Compound; Space group; System; Theory; Remark; Result; expt.
tetragonal SrRuO3; I4/mcm; -1% biaxial strain in the (001) plane; DFT (PBEsol); -; "cell length a 5.427 Å; lattice parameter c 7.972 Å; ρ 6.696 g cm⁻³; nearest-neighbor distance averaged over all atoms 2.076 Å; minimum first-shell coordination distance d_min of O 1.957 Å; distance from O to its farthest first-shell neighbor 1.993 Å"; unstrained SrRuO3 (orthorhombic, Pnma): density = 6.484 g/cm³
orthorhombic FePtNi2; Pmm2; +1.5% uniaxial strain along [100]; PW91; -; "density of electronic states g(E) within roughly 0.4 eV on either side of the Fermi level 0.915 states/eV per atom; spin polarization around the Fermi energy -53.24 %; maximum site-projected spin moment 3.049 Bohr magnetons"; -
cubic GeHfO3; Pm-3m; at 3 GPa; DFT (PBEsol); -; "lowest Γ-point phonon frequency excluding acoustic modes (imaginary reported as negative) -238.4 cm-1; orientationally averaged electronic relative permittivity ε_r,∞ 8.220; directionally averaged long-wavelength refractive index 2.867; Δn (n_e − n_o) 0.000"; -
trigonal InGa4AlSb6; P3m1; -; DFT (PBEsol); -; E_form -0.08 eV per atom; -
tetragonal Ti3TaNb4Ru8; P4mm; at 8 GPa; DFT (PBE); -; calculated band gap E_g 0.00 eV; -
Pt3PdGeSi3; Pm; +3% biaxial strain in the (100) plane; optB88-vdW; -; calculated band gap E_g 0.00 eV; -
HfZrS2Se2; -; sheet, +1% biaxial strain in its plane; DFT (PBE); -; EA 5.23 eV; -
hexagonal B2NP; P-6m2; -; PBE+D3(BJ); -; mean atomic volume 12.1 A^3/atom; -
GeS; -; sheet, -0.75% biaxial strain in its plane; DFT (PBE); -; ionization potential 5.04 eV; -
In4Al2As3Sb3; Amm2; at 3 GPa; PET-OMAD-S (machine-learned potential); -; mean atomic volume 22.7 A^3/atom; -
W3Mo2N5; Cm; +0.5% biaxial strain in the (100) plane; WC; -; density of electronic states g(E) within roughly 0.2 eV on either side of the Fermi level 0.510 states/eV per atom; -
trigonal LaBiSc2O6; P-3m1; on the lattice of LaYSc2O6; DFT (LDA); -; "nearest-neighbor distance averaged over all atoms 2.066 Å; Bi-site bond length averaged over the 6 nearest neighbours 2.327 Å"; -
cubic YbO; Fm-3m; -; DFT (PBE); "doubtful; 4f levels left out"; calculated band gap E_g 3.46 eV; YbO (Fm-3m): band gap = 0.25 eV (film, optical absorption)
orthorhombic HgBe3S2Se2; Pmm2; +2% biaxial strain in the (010) plane; PBEsol+D3(BJ); -; hole conductivity effective mass (directional harmonic mean) 0.632 m0; -
1T-GeSe2; -; on the lattice of SnSe2; optB88-vdW; -; lowest Γ-point phonon frequency excluding acoustic modes (imaginary reported as negative) 86.23 cm-1; -
monoclinic ordered ZrSe1.5S0.5; Cm; -; PBE0@PBE; -; calculated minimum direct band gap 1.521 eV; -
BiAlSe3; R3c; -; DFT (PBEsol); -; hole conductivity effective mass (directional harmonic mean) 0.455 m0; -
hexagonal ZrCo3B2; P6/mmm; -; DFT (PBE); -; E_form -0.57 eV per atom; -
trigonal Rb2Sb2Ni2O7; P-3m1; -; PBE+U; -; mean atomic volume 19.7 A^3/atom; -
cubic ordered BeSe0.75S0.25; P-43m; -; PET-OMat-S (machine-learned potential); -; mean atomic volume 16.6 A^3/atom; -
skutterudite NiSb3; -; -1.5% biaxial strain in the (110) plane, other dimensions held; DFT (PBE); -; "nearest-neighbor distance averaged over all atoms 2.560 Å; minimum first-shell coordination distance d_min of Ni 2.555 Å; distance from Ni to its farthest first-shell neighbor 2.573 Å"; -
tetragonal LiCdAsO4; I-4; -; DFT (PBEsol); -; calculated minimum direct band gap 2.964 eV; -
monoclinic ordered W0.375Mo0.625N; Cm; +1.5% uniaxial strain along [001]; r2SCAN+rVV10; -; mean atomic volume 10.2 A^3/atom; -
RhCo2Pt3; P4/mmm; -; optB86b-vdW; -; net spin moment 0.79 μ_B/atom; -
SiAl2; P-3m1; on the lattice of GaAl2; DFT (PBEsol); -; calculated band gap E_g 0.00 eV; -
hexagonal SbVAs2Cl2; P-6m2; -; LAK; -; net spin moment 0.12 μ_B/atom; -
Ti2CN; Pmm2; +1.6% uniaxial strain along [010]; DFT (r2SCAN); -; "cell length a 2.675 Å; length of lattice vector b 3.022 Å; lattice parameter c 5.126 Å; ρ 4.879 g cm⁻³; nearest-neighbor distance averaged over all atoms 2.173 Å; minimum first-shell coordination distance d_min of C 2.169 Å"; -
NaCl-type HgTe; -; -; r2SCAN+rVV10; -; mean atomic volume 27.6 A^3/atom; HgTe (F-43m): volume = 33.85 Å³/atom (diffraction)
rhombohedral SrAl2TiO6; R32; at 6 GPa; vdW-DF; doubtful; CBM effective mass 1.58 m0; -
Al3V3N8; Pm; +1% biaxial strain in the (100) plane; SevenNet-l3i5 (machine-learned potential); -; mean atomic volume 12.2 A^3/atom; -
orthorhombic PbTe; Cmcm; -; r2SCAN+rVV10; -; mean atomic volume 33.8 A^3/atom; PbTe (Fm-3m): volume = 33.73 Å³/atom (diffraction)
monoclinic Y2GeSiO7; Pm; -2% biaxial strain in the (001) plane; DFT (PBE); -; "elastic strain energy 7.062 meV per atom; avg. in-plane stress (+ = tension) -4.138 GPa"; -